According to PBEsol, RbAgHfTe3 [P2_1/m, #11] has a volume per atom of 31.2 Å³/atom. In experiments on RbAgHfTe3 (P21/m), the volume is 31.51 Å³/atom (diffraction).

According to PBEsol, FeMn [P4/mmm, #123] (remark: doubtful) has a volume per atom of 10.2 Å³/atom.

According to PBEsol, Pt6SiGe2 [P-6, #174] has a volume per atom of 15.0 Å³/atom.

According to PBEsol, paraelectric lithium tantalate has a volume per atom of 10.6 Å³/atom. Experiment gives LiTaO3 (R3c) a volume of 10.57 Å³/atom (293 K, diffraction).

At the PBEsol level, Ni2Cu3 [I4/mmm] shows a volume per atom of 10.9 Å³/atom.

At the AM05 level, rock-salt zirconium carbide [Fm-3m, #225] shows a volume per atom of 12.7 Å³/atom. Experimentally, ZrC (Fm-3m) has a volume of 12.98 Å³/atom (298 K, diffraction).

According to GFN1-xTB (tight binding), ZrGeSi4N8 [F-43m, #216] has a volume per atom of 9.8 Å³/atom.

At the PBEsol level, CuZnAl4 [I422] shows a volume per atom of 15.2 Å³/atom.

At the rev-vdW-DF2 level, rhombohedral germanium selenide shows a volume per atom of 23.1 Å³/atom. Experimentally, GeSe (Pnma) has a volume of 22.91 Å³/atom (diffraction).

According to vdW-DF-cx, B1 yttrium bismuthide has a volume per atom of 30.6 Å³/atom.

At the PBEsol level, In2Ga2As3Sb [R3m, #160] shows a volume per atom of 26.9 Å³/atom.

At the MACE-MPA-0+D3(BJ) (machine-learned potential) level, InAlO3 [R3, #146] shows a volume per atom of 10.9 Å³/atom.

According to PW91, LiGaS2 [I-42d] has a volume per atom of 20.5 Å³/atom. In the lab, LiGaS2 (Pna21) shows a volume of 20.01 Å³/atom (diffraction).

According to PET-OMat-S (machine-learned potential), NiFe [R-3m, #166] has a volume per atom of 11.2 Å³/atom. As measured, NiFe (P4/mmm) has a volume of 11.49 Å³/atom (diffraction).

At the MACE-MPA-0 (machine-learned potential) level, Ba2CuO3 [Immm, #71] shows a volume per atom of 17.5 Å³/atom.

According to Stillinger-Weber (force field), zinc-blende cadmium telluride has a volume per atom of 34.4 Å³/atom. In experiments on it, the volume is 34.01 Å³/atom (diffraction).

According to PBEsol, Al3BN4 [P-43m, #215] has a volume per atom of 9.2 Å³/atom.

According to PBE, Li2TaNbO6 [R3, #146] has a volume per atom of 11.5 Å³/atom.

At the MACE-MPA-0 (machine-learned potential) level, Nb3W5 [Im-3m, #229] shows a volume per atom of 16.8 Å³/atom.

According to SevenNet-l3i5 (machine-learned potential), ScGaO3 [C2/m] has a volume per atom of 12.2 Å³/atom.

At the SevenNet-0+D3(BJ) (machine-learned potential) level, In2TeSe [P3m1, #156] shows a volume per atom of 32.4 Å³/atom.

According to PBE, zinc-blende ZnTe has a volume per atom of 29.5 Å³/atom. When it is measured, the volume is 28.08 Å³/atom (diffraction).

According to PBEsol, B3 aluminum phosphide has a volume per atom of 20.5 Å³/atom.

According to MACE-MPA-0 (machine-learned potential), Nb2ZrTiO8 [Pm] has a volume per atom of 11.1 Å³/atom.

At the PBEsol level, SiAsPO7 [P2_1, #4] shows a volume per atom of 10.1 Å³/atom.

At the PBEsol level, antimony [Im-3m, #229] shows a volume per atom of 26.1 Å³/atom. When Sb (R-3m) is measured, the volume is 29.96 Å³/atom (4 K, diffraction).

According to LDA, Sc2SeTe2 [R-3m] has a volume per atom of 25.4 Å³/atom.

At the r2SCAN level, TiGeSi [C2/c, #15] shows a volume per atom of 14.9 Å³/atom.

According to PBE, SrPbZrTiO6 [Pmm2, #25] has a volume per atom of 13.9 Å³/atom.

According to PBE, Hf2Zr2CN3 [Cmmm, #65] has a volume per atom of 12.1 Å³/atom.

According to PET-OMAD-S (machine-learned potential), Y2ScAl2In3N8 [Cmm2, #35] has a volume per atom of 11.9 Å³/atom.

At the SevenNet-l3i5+D3(BJ) (machine-learned potential) level, Cs2CdS2O6 [R-3m, #166] shows a volume per atom of 18.0 Å³/atom.